Computed values

Q: What does r2SCAN+D3(BJ) give for a neutral vacant Hf site in HfSnS4 [P-3m1] (36-atom simulation cell, with respect to the elemental phases)?
A: The defect formation energy is 8.0 eV.

Task: estimate the HSE03 result for ordered YIr2Ge0.5Si1.5 [P-4m2].
Answer: density of states within about 0.4 eV of the Fermi level 0.401 states/eV per atom

Task: estimate the DFT-PBEsol result for a neutral vacant In site (site 1 of 3) in ordered Sc0.5In0.375Al0.125N [R3m] (supercell of 48 atoms) (remark: doubtful: the moment doesn't fit the electron count, so bands are partly filled on this k-mesh).
Answer: net spin moment of the cell 1.187 μB and largest spin moment on one atom 0.264 μB

Q: What does PBEsol+DMFT give for a two-dimensional (2D) nanosheet of PdGeS3 [Cmc21] (2-layer-thick film)?
A: The largest lasting moment of a d shell in the paramagnet is 0.024 μB and the largest instantaneous moment of a d shell is 0.838 μB.

Task: estimate the DFT-r2SCAN result for a neutral C interstitial defect in SrMoNiP2 [I-4m2] (supercell of 25 atoms).
Answer: largest shift of a host atom 0.045 Å

Q: What does DFT-HSE06 give for the (010) surface of Bi2InO4F [C2/m] (6.8 Å film)?
A: The mean distance to the nearest neighbour is 2.104 Å, the distance between the film's outermost nuclei is 5.831 Å and the shortest distance between two atoms is 2.005 Å.

Task: estimate the DFT-PBEsol result for a neutral F interstitial defect in In3PAs2 [P63mc] (36-atom simulation cell, with respect to the elemental phases).
Answer: defect formation energy -2.2 eV

Task: estimate the DFT-r2SCAN result for an In atom occupying a Sn lattice site in TiPt6Sn [P4/mmm] (1 of 4 replaced).
Answer: density of states within about 0.4 eV of the Fermi level 0.395 states/eV per atom

Task: estimate the rev-vdW-DF2 result for a Mo atom occupying an Al lattice site in gamma-titanium aluminide [P4/mmm] (1 of 16 replaced).
Answer: density of states within about 0.4 eV of the Fermi level 0.864 states/eV per atom

Q: What does DFT-HSE06 give for a Sn atom occupying a Sb lattice site in Zr5Ga2Sb [Fmmm] (1 of 4 replaced)?
A: The substitution energy is 0.8 eV.

Task: estimate the DFT-HSE06 result for Na2TiNi2S4 [C2/m].
Answer: density of states within about 0.2 eV of the Fermi level 0.318 states/eV per atom

Task: estimate the DFT-PBEsol result for Ti2Ni2Zn3 [R-3m].
Answer: density of states within about 0.2 eV of the Fermi level 0.423 states/eV per atom, shear modulus (Hill average) 41.67 GPa, Young's modulus (Hill average) 113.3 GPa, elastic constant C11 225.2 GPa, elastic constant C12 113.2 GPa and elastic constant C13 77.27 GPa

Q: What does MACE-MPA-0 (machine-learned potential) give for V6Pd3Ni2Ag [C2/m]?
A: The volume is 14 Å³/atom.

Q: What does DFT-r2SCAN give for the (010) surface of La6RuTe5 [C2/m] (13.4 Å film)?
A: The work function is 3.0 eV.

Task: estimate the GW (G0W0@r2SCAN) result for KBiSe2 [R3m].
Answer: calculated band gap 1.7 eV
Measurements on KBiSe2 (R-3m) find a band gap of 1.09 eV (powder, diffuse reflectance).

Task: estimate the DFT-HSE06 result for a neutral Se-on-Bi antisite in Bi2InSe4I [C2/m] (24-atom simulation cell, with respect to the elemental phases) (remark: doubtful: it includes the strain energy of another functional's geometry).
Answer: defect formation energy 2.4 eV

Q: What does PBEsol+SOC give for KGdTe4 [P4/nbm]?
A: The largest spin moment on one atom is 6.708 μB and the largest orbital moment on one atom, in size is 0.122 μB.

Q: What does DFT-r2SCAN give for a neutral Si-on-Mo antisite in Ti4MoSi3 [Cmmm] (32-atom simulation cell, with respect to the elemental phases)?
A: The defect formation energy is 0.7 eV.

Task: estimate the DFT-PBEsol result for Ru2RhCo3 [P3m1].
Answer: lattice constant a 2.621 Å, lattice constant c 12.19 Å, density 11.03 g/cm³, mean distance to the nearest neighbour 2.493 Å and shortest distance between two atoms 2.415 Å

Q: What does DFT-r2SCAN give for an In atom occupying a Mg lattice site (10-fold site) in Mg4PtSn [R-3m] (2.08% In substitution)?
A: The lattice constant a is 4.609 Å, the lattice constant c is 22.49 Å, the mean distance from the doped site to its 10 nearest neighbours is 3.028 Å and the change in volume per atom is -0.004 %.

Task: estimate the DFT (LDA) result for a Ga atom occupying a C lattice site in NaHCN2 [Pbcm] (1 of 8 replaced).
Answer: net spin moment of the cell 1 μB

Q: What does EAM (force field) give for Pt4Cu3Al [C2/m] (remark: doubtful: it relaxed to a cell whose proportions differ from the given one's by over 8%)?
A: The lowest optical phonon at the zone centre (negative if imaginary) is 75.71 cm⁻¹.

Task: estimate the PET-MAD-S 1.6 (machine-learned potential) result for ordered Ta1.5Nb2.5W3 [Amm2].
Answer: shear modulus (Hill average) 61.51 GPa, Young's modulus (Hill average) 163.6 GPa, highest zone-centre vibration of the computed cell 204.9 cm⁻¹, energy of mixing from Ta4W3 and Nb4W3 in the I4/mmm structure -1.134 meV/atom, Poisson's ratio (Hill average) 0.330 and longitudinal speed of sound in a polycrystal 4.074 km/s

Q: What does DFT-PBEsol give for MgCu2SiS2TeSe [Cm]?
A: The transverse speed of sound in a polycrystal is 2.357 km/s and the elastic Debye temperature is 285.7 K.

Q: What does DFT-PBEsol give for RuPt4Pd(110) [P4/mmm] (3.9 Å thick)?
A: The surface energy is 2.4 J/m2.

Task: estimate the HSE12s result for Sc3Pt4In(10-10) [R-3m] (5.3 Å thick) (remark: doubtful: it includes the strain energy of another functional's geometry).
Answer: surface energy 1.4 J/m2

Q: What does vdW-DF2 give for a (11-20)-cut slab of Mg2Pd3Sb (~9 Å thick, indexed on the ordered crystal's axes, outermost Mg replaced by Cd)?
A: The calculated band gap is 0.0 eV.

Q: What does HISS+SOC give for the (010) surface of Ga2AlAs3 [Cc] (6.9 Å film)?
A: The calculated band gap is 2.2 eV.

Q: What does DFT-PBEsol give for ordered Mg0.5Zn0.5S(010) [Pnma] (3.7 Å thick) (remark: doubtful: the cells may differ in a second way, such as a distortion that only some of them made, so their differences needn't come from the stated change)?
A: The calculated smallest direct gap is 3.258 eV.

Q: What does PBEsol+DMFT give for Sr6TiMnSn2O14 [Amm2]?
A: The largest lasting moment of a d shell in the paramagnet is 2.970 μB and the largest instantaneous moment of a d shell is 3.174 μB.

Task: estimate the DFT-HSE06 result for LaGaAl2O6 [P-1].
Answer: volume 12 Å³/atom

Q: What does DFT-r2SCAN give for a neutral vacant Sb site (5-fold site) in Ti2ZnSb3 [P-4m2] (supercell of 24 atoms)?
A: The density of states within about 0.4 eV of the Fermi level is 0.670 states/eV per atom.